| formula | symmetry | case | theory | remark | volume per atom [Å3/atom] | expt. |
|---|---|---|---|---|---|---|
| Zn3AgKO4 | Cm | +2.4% biaxial strain parallel to (010) | DFT-PBEsol | - | 13.7 | - |
| CdPb2SeTe2 | Imm2 | - | PET-OMat-S (machine-learned potential) | - | 31.3 | - |
| AgNbTa | P4/nmm | - | r2SCAN+SOC | - | 17.7 | - |
| PtZrGe | P21/m | - | DFT-PBEsol | - | 17.2 | PtZrGe (Pnma): volume 16.91 Å³/atom (295 K, diffraction) |
| Ir2Mo | Cmcm | - | DFT-PBEsol | - | 14.3 | - |
| Sn2Zr | Fddd | - | DFT-PBEsol | - | 22.1 | - |
| Mo2WTa | C2/m | - | optB88-vdW | - | 16.4 | - |
| rutile hafnium oxide | P42/mnm | - | PET-OMAD-S (machine-learned potential) | - | 12.4 | HfO2 (P21/c): volume 11.53 Å³/atom (diffraction) |
| GaKGe | P63/mmc | - | WC | - | 27.8 | - |
| ZnLi3 | Pm-3m | - | DFT-r2SCAN | - | 16.6 | - |
| gallium antimonide-I | - | - | optB86b-vdW | - | 29.3 | - |
| barium metaniobate | C2/m | - | DFT (LDA) | - | 15.3 | BaNb2O6 (P21/c): volume 13.86 Å³/atom (diffraction) |
| InBiSb2Te6 | R3m | - | r2SCAN+D3(BJ) | - | 32.9 | - |
| RhCaSi5 | P4/mmm | - | DFT-HSE06 | - | 16.5 | - |
| Cu2HgCd2S5 | R3m | - | GAM | - | 23.8 | - |
| NaLiAgSb | F-43m | - | DFT-PBEsol | - | 19.5 | - |
| Sc3Ag2Zn3 | P-62m | - | DFT-PBEsol | - | 18.5 | - |
| InZnAgMn | P4mm | -1.5% [110] uniaxial strain | DFT-HSE06 | doubtful: it relaxed to a cell whose proportions differ from the given one's by over 8% | 17.8 | - |
| AlSF | P4/nmm | - | rev-vdW-DF2 | - | 13.4 | - |
| SnZn3Se4 | I-42m | - | DFT-r2SCAN | - | 26.0 | - |
| SnGaKS4 | I-4 | +0.75% biaxial strain parallel to (001) | rev-vdW-DF2 | - | 28.3 | - |
| TiO2(B) | C2/m | +1.5% uniaxial strain along [001] | DFT-PBEsol | - | 11.9 | unstrained TiO2 (P42/mnm): volume 10.41 Å³/atom (diffraction) |
| SiGe4C | Cm | - | SevenNet-l3i5 (machine-learned potential) | doubtful: it relaxed to a cell whose proportions differ from the given one's by over 8% | 18.6 | - |
| PtMn3As | P-4m2 | - | DFT (LDA) | - | 16.2 | - |